Crystal, Space group, Functional, Cell volume per atom [Å³/atom], lab value
KCs4GeAs3, "Pnma, no. 62", HSE06, 38.9, -
AlLaN2, "Pbca, no. 61", HSE06, 14.2, -
YRhTe, F-43m, r2SCAN+rVV10, 22.6, -
Zr2Hf4Sc8ZnN15, "I4/m, no. 87", r²SCAN, 11.4, -
CdMg2Li6Si3Te12, "I-4, no. 82", r²SCAN, 31.0, -
Zn8(NH2)8ClF7, P1, r²SCAN, 10.5, -
V3AlO6F2, "Pmm2, no. 25", HSE06, 10.2, -
Cu2ZnIn2S5, Cm, HSE06, 21.2, -
MoN, P63/mmc, r²SCAN, 10.0, MoN (P63mc): volume = 10.01 Å³/atom (diffraction)
hafnon (hafnium orthosilicate), -, r²SCAN, 10.8, volume = 10.73 Å³/atom (diffraction)
SnGeTe2, "R3m, no. 160", HSE06+D3, 29.3, -
CaOs3B2, P6/mmm, r²SCAN, 13.3, -
Zn9Co4, "I-43m, no. 217", r²SCAN, 13.0, -
Ta7Ti, "Pm-3, no. 200", r²SCAN, 18.2, -
Gd2Si2O7, C2/m, r²SCAN, 13.5, Gd2Si2O7 (P-1): volume = 12.29 Å³/atom (diffraction)
BiInNaSb3, "Pnma, no. 62", r²SCAN, 33.9, -
Hf3ScC4, "Pm-3m, no. 221", r²SCAN, 12.5, -
Al2PtLi, "Fm-3m, no. 225", r²SCAN, 13.8, volume = 13.44 Å³/atom (diffraction)
sodium disilicate, "P21, no. 4", r²SCAN, 13.6, Na2Si2O5 (P21/c): volume = 13.09 Å³/atom (diffraction)
Ta2TiBi2Ca2O12, "Pc, no. 7", r²SCAN, 12.7, -
Cu2Pd2Li, "R-3m, no. 166", r²SCAN, 12.8, -
Sn3PbO8, "P2, no. 3", r2SCAN+rVV10, 12.2, -
ScZrAl6, Fm-3m, r²SCAN, 17.1, -
Cu2Ge2HI3, "P3m1, no. 156", HSE06+D3, 24.7, -